| Formula | Symmetry | System | Method | Remark | Result | measured |
|---|---|---|---|---|---|---|
| C14 Laves phase Co<sub>2</sub>Ta | - | biaxially strained by +3.6% in the (10-10) plane | PET-OMat-S (machine-learned potential) | - | energy relative to the unstrained cell 37.00 meV/atom; mean in-plane stress, positive in tension 12.24 GPa | - |
| zircon-type CrLuO<sub>4</sub> | - | AFM, alternating (001) planes | optPBE-vdW | - | density of states within about 0.4 eV of the Fermi level 0.439 states/eV per atom; largest spin moment on one atom 0.817 μB | - |
| Ti3Co4Pt | R-3m | - | EAM (force field) | - | lowest optical phonon at the zone centre (negative if imaginary) 81.59 cm⁻¹ | - |
| GdSc2ZnN | P4/mmm | - | LDA+U | - | magnetic moment 1.49 μB/atom | - |
| As<sub>5</sub>BGa<sub>2</sub>In<sub>2</sub> | Cm | +2% uniaxial deformation along [100] | AM05 | doubtful: the gap is so narrow that the bands may be crossed or inverted | calculated smallest direct gap 0.056 eV | - |
| ordered MgAl<sub>1.5</sub>Ga<sub>0.5</sub>Te<sub>4</sub> | C2 | - | DFT-LDA | doubtful: it includes the strain energy of another functional's geometry | formation energy -0.49 eV/atom | - |
| Zr4CN | Cmmm | - | TM | - | density of states within about 0.2 eV of the Fermi level 0.616 states/eV per atom | - |
| beta-FeSi<sub>2</sub> | - | biaxially strained by -1% in the (010) plane | HSE06 hybrid DFT | - | calculated band gap 1.69 eV | unstrained FeSi2 (β, Cmce): band gap 0.85 eV (direct, approximate) |
| Ta6Al7 | R-3m | -3% uniaxial strain along [11-20], other dimensions held | DFT-LDA | - | density of states within about 0.4 eV of the Fermi level 0.576 states/eV per atom | - |
| Mg<sub>2</sub>PbS<sub>3</sub> | P-3m1 | - | DFT (PBEsol) | - | hole mass (harmonic mean over directions) 0.396 m_e | - |
| rock-salt BiLu | Fm-3m | - | DFT (PBEsol) | - | lattice constant a 6.132 Å; density 11.06 g/cm³; mean distance to the nearest neighbour 3.066 Å; shortest distance from Lu to its first shell of neighbours 3.066 Å; longest distance from Lu to its first shell of neighbours 3.066 Å | a = 6.16 Å |
| AgGaZr | P-62m | - | DFT (PBEsol) | without LO-TO splitting | highest zone-center phonon 209 cm-1 | - |